First-principles data

compound	space group	system	theory	remark	result	observed
4H-CdI2	-	nanosheet, 3 layers	PBEsol+D3(BJ)	-	electron effective mass 0.44 mₑ	-
Fe	No. 225	(111) facet, 7.9 Å film	PBEsol	doubtful	work function φ 5.25 eV	Fe (bcc, Im-3m): work function = 4.81 eV (single crystal, (111) face, photoemission)
NaBi	-	(110) film, about 14 Å thick ({100} on the underlying cubic axes), with Li for the outermost Na	PBEsol	-	calculated VBM–CBM gap 0.00 eV	-
FeNiSi4	R-3m	neutral Si vacancy (4-fold site), 24-atom cell, from the pure elements	SevenNet-l3i5 (machine-learned potential)	-	formation enthalpy 1.73 eV	-
Si4GeC3	No. 156	-	PBE	-	mean density of states in a window of roughly ±0.4 eV centred on EF 0.209 states/eV per atom	-
PbAu2Na2Ge	No. 8	-	PBE	-	a 10.87 angstrom; lattice parameter b 4.629 angstrom; cell parameter along the c axis 7.607 angstrom; density ρ 8.401 g cm⁻³; average nearest-neighbor distance 2.812 angstrom; lattice angle β of the conventional cell 132.0 deg	-
ZrSiS	No. 129	(100) facet, 12.4 Å film	r2SCAN	-	average nearest-neighbor distance 2.571 angstrom; film thickness measured between the outermost atomic centers 10.86 angstrom; separation of the closest pair of atoms 2.454 angstrom	-
LiAlO2	P41212	neutral Li vacancy, 32-atom cell	PBEsol	-	average outward relaxation of the first-neighbor shell around the defect 0.130 angstrom; maximum host-atom displacement 0.151 angstrom	-
InFe2Sb	No. 4	(100) facet, 5.0 Å film	PBE	-	mean density of states in a window of roughly ±0.2 eV centred on EF 0.877 states/eV per atom; near-EF spin polarization -61.25 %; largest atomic spin magnetic moment 2.426 μ_B	-
L10 CuNi	No. 123	(110) facet, 7.1 Å film	LDA	-	work function φ 5.17 eV	-
TaScO4	No. 4	-	LDA	-	calculated VBM–CBM gap 3.09 eV	-
ordered TaAs0.5P0.5	No. 7	-	PBE	-	formation energy -0.72 eV per atom	-
SnMg3	No. 65	-	PBE	-	formation energy -0.09 eV per atom	-
2H-SiC	No. 186	neutral C-on-Si antisite (CSi), 36-atom cell, C-rich	PET-MAD-S 1.6 (machine-learned potential)	-	formation enthalpy 3.08 eV	-
ordered Ge0.25Si0.75	No. 156	(11-20) facet, 7.7 Å film, hydrogen-capped	LDA	-	VBM depth below vacuum 4.92 eV	-
Sc4AlGa3O12	R3	-	PBEsol	-	formation energy -2.89 eV per atom	-
CrB-type CaSi	No. 63	-	r2SCAN	doubtful: it includes the strain energy of another functional's geometry	formation energy -0.60 eV per atom	formation enthalpy = -99.2 kJ/mol (give or take 0.023, at 298 K, from vapour pressures by Knudsen effusion)
Al2CoMn	-	thin (110)-oriented layer, about 8 Å thick, with Ga for the outermost Al	r2SCAN	-	mean density of states in a window of roughly ±0.2 eV centred on EF 0.457 states/eV per atom; near-EF spin polarization -43.90 %; largest atomic spin magnetic moment 3.509 μ_B	-
NiPt2Fe	No. 47	-	PET-OMat-S (machine-learned potential)	-	formation energy -0.20 eV per atom	-
In4BrClI2	Cm	-	PBEsol	doubtful	mh* (harmonic average over directions) 0.261 mₑ	-
Mn5O8	No. 12	W substitutional on Mn (WMn) (site 1 of 3), 1 in 10	PBE	-	calculated largest energy gap near the Fermi level 0.216 eV; calculated E_gap (HOMO-LUMO) 0.216 eV	-
SnInAg	No. 38	(010) facet, 3.5 Å film	PBE	-	calculated VBM–CBM gap 0.00 eV	-
SnSSe	I41md	(110) surface, 10.6 Å film	PBEsol	-	EA 5.28 eV	-
CoCuAl	F-43m	(110) surface, 3.9 Å film	PBEsol	-	mean density of states in a window of roughly ±0.2 eV centred on EF 0.950 states/eV per atom; near-EF spin polarization -51.81 %; largest atomic spin magnetic moment 0.712 μ_B	-